Computed values

Q: What does optB88-vdW give for MoNbSi4 (space group #12) (remark: doubtful: it includes the strain energy of another functional's geometry)?
A: The E_form is -0.25 eV/atom.

Q: What does r2SCAN give for AlCoPtZr (space group #216) (remark: not the ground state)?
A: The E_form is -0.86 eV/atom.

Task: estimate the SevenNet-0 (machine-learned potential) result for TiTa2V3C6 (space group #99).
Answer: E_form -0.60 eV/atom

Task: estimate the r2SCAN+rVV10 result for HgCd2SSe2 (space group #1) (remark: doubtful: it includes the strain energy of another functional's geometry).
Answer: E_form -0.57 eV/atom

Task: estimate the OFR2 result for SnInSb (space group #216).
Answer: E_form 0.21 eV/atom

Q: What does MS-B86bl give for Cd2SiO4 (space group I-42d) (remark: doubtful: it includes the strain energy of another functional's geometry)?
A: The E_form is -1.70 eV/atom.

Task: estimate the PBEsol result for NiMo (space group #51).
Answer: E_form -0.04 eV/atom

Q: What does HSE06+D3(BJ) give for Pt4HfSe9Te (space group #156)?
A: The E_form is -0.62 eV/atom.

Task: estimate the MACE-MPA-0 (machine-learned potential) result for Hf2SSeTe2 (space group Imm2).
Answer: E_form -0.99 eV/atom

In the lab, SnAu (P63/mmc) shows a formation enthalpy of -30.5 kJ/mol (at 273 K, by metal solution calorimetry).
Task: estimate the vdW-DF3-opt2 result for SnAu (space group #139).
Answer: E_form -0.13 eV/atom

Q: What does PBEsol give for PbMg2SeS2 (space group #12)?
A: The E_form is -1.08 eV/atom.

Task: estimate the PET-OMat-S (machine-learned potential) result for PtMnBr6 (space group #148).
Answer: E_form -0.56 eV/atom